First-principles data

We ran r²SCAN on Fe6Co (R-3m) and found that its ΔE_f is -0.1 eV/atom.
We ran the Boltzmann equation for a metal (r2SCAN, scaled by Ziman's formula, with PBEsol's spin-orbit correction) on orthorhombic TaW (No. 65) and found that its electrical resistivity due to phonon scattering at 77 K in the Ziman approximation, using r2SCAN with any correction for spin-orbit interaction is 1.24 uOhm cm.
When chalcopyrite AgGaS2 is calculated with HSEsol, the magnetic moment per atom is 0.0 Bohr magnetons per atom.
We ran r²SCAN on β-Li3PO4 (Pmn21) and found that its volume per atom is 10 Å^3/atom. Measurements on Li3PO4 (Pmn21) find a volume of 9.72 Å³/atom (diffraction).
When orthorhombic ScCuIn2 (No. 63) is calculated with r2SCAN+rVV10, the ΔE_f is -0.3 eV/atom.
We ran r²SCAN on a (001)-oriented orthorhombic K2AgAu surface (No. 63) and found that its work function φ is 2.4 eV.
We ran HSE06, on the structure from r2SCAN+U, of the electrons alone, at long wavelengths on monoclinic Ba8Mn8O21 (No. 6) and found that its optical birefringence is 0.151 and its optical index n is 2.191.
We ran r²SCAN on cubic Gd3Sc2Ga3O12 (No. 230) (remark: the magnetic order is undecided) and found that its site magnetic moment (max.) is 6.89 μB, its net magnetization is 0.00 T and its magnetic energy difference ΔE = E_other − E_FM (lowest-energy other order) is 0.0 meV per magnetic atom. In the lab, it shows an ordered moment of 6.92 μB (powder, for Gd, field-saturated magnetisation per Gd at 2 K).
We ran r2SCAN+rVV10 on tetragonal CsNaTe (No. 129) and found that its lattice thermal conductivity along the most conductive direction at 300 K (BTE, r2SCAN) is 1.50 W/m·K.
When Sr-hardystonite (Sr2ZnSi2O7) is calculated with r²SCAN, the ΔE_f is -3.0 eV/atom.
When La2Hf2O7 pyrochlore is calculated with r2SCAN, Reuss's bound at 300 K, the Reuss bulk modulus K_R at 300 K (r2SCAN) is 168.9 GPa.
When hexagonal YGaO3 (P63cm) is calculated with harmonic phonons in HSE06 (as a correction to r2SCAN's), the HSE06-calculated single-axis √⟨u²⟩ of O at T = 298 K is 0.071 Å and the average vibrational frequency of oxygen atoms with the HSE06 hybrid functional is 439 cm^-1.
When Zr2PTe (R3m) is calculated with r²SCAN, the transport spin polarization (negative if minority spins dominate) is 0.00 %, the minimum plasma energy ħω_p over all directions is 4.51 eV, the ħω_p (largest principal component) is 4.57 eV, the resistivity–MFP product is 14.1 10⁻¹⁶ Ω m², the ρλ along the best axis is 13.3 10⁻¹⁶ Ω m² and the ρ × λ (worst-case axis) is 14.6 10⁻¹⁶ Ω m².
We ran r²SCAN on a (131)-oriented monoclinic Zr2Se2S surface (No. 12) and found that its work function φ is 3.9 eV.
We ran r²SCAN on orthorhombic Sc4ON3 (No. 65) and found that its theoretical density is 4.39 g/cc, its E_hull (compound itself excluded from the hull) is 1 meV/atom, its cohesion energy is 6.68 eV/atom and its electronic density of states at the Fermi level N(E_F) is 0.17 per eV per atom.
We ran r2SCAN+rVV10 on monoclinic Pd5Ge (No. 12) and found that its volume per atom is 15 Å^3/atom.
We ran r2SCAN+U on fingerite (Cu11V6O26) and found that its elastic shear modulus is 43 GPa and its modulus of elasticity is 110 GPa.
We ran r2SCAN+D4 on beta-KrF2 (No. 136) and found that its theoretical density is 3.40 g/cc and its E_hull (compound itself excluded from the hull) is 13 meV/atom. Measurements on KrF2 (solid) find a density of 3.24 g/cm³.
We ran r2SCAN+rVV10 on cubic MgAgBi (No. 216) and found that its elastic shear modulus is 19 GPa and its modulus of elasticity is 51 GPa.
When a (010)-oriented monoclinic K2W2O7 surface (No. 14) is calculated with r²SCAN, the IP is 5.9 eV.
We ran r2SCAN with the coupling to phonons on PrAg2Si2 (I4/mmm) and found that its Sommerfeld coefficient γ (r2SCAN, SOC-corrected where applicable) is 3.48 mJ/(mol K²).
When cubic ZnO2 (No. 205) is calculated with HSE, the computed E_gap is 4.5 eV. Measurements on ZnO2 (Pa-3) find a band gap of 4.6 eV (nanostructure, optical absorption).
When orthorhombic NaPb4S5 (No. 71) is calculated with r2SCAN+rVV10, the plasma energy along the a direction is 2.05 eV, the b-axis plasma energy ħω_p is 3.46 eV, the plasma energy along the c direction is 1.54 eV and the ħω_p (largest principal component) is 3.46 eV.
We ran GGA-PBEsol on trigonal ZrTa2C3 (No. 164) and found that its magnetic moment per atom is 0.0 Bohr magnetons per atom.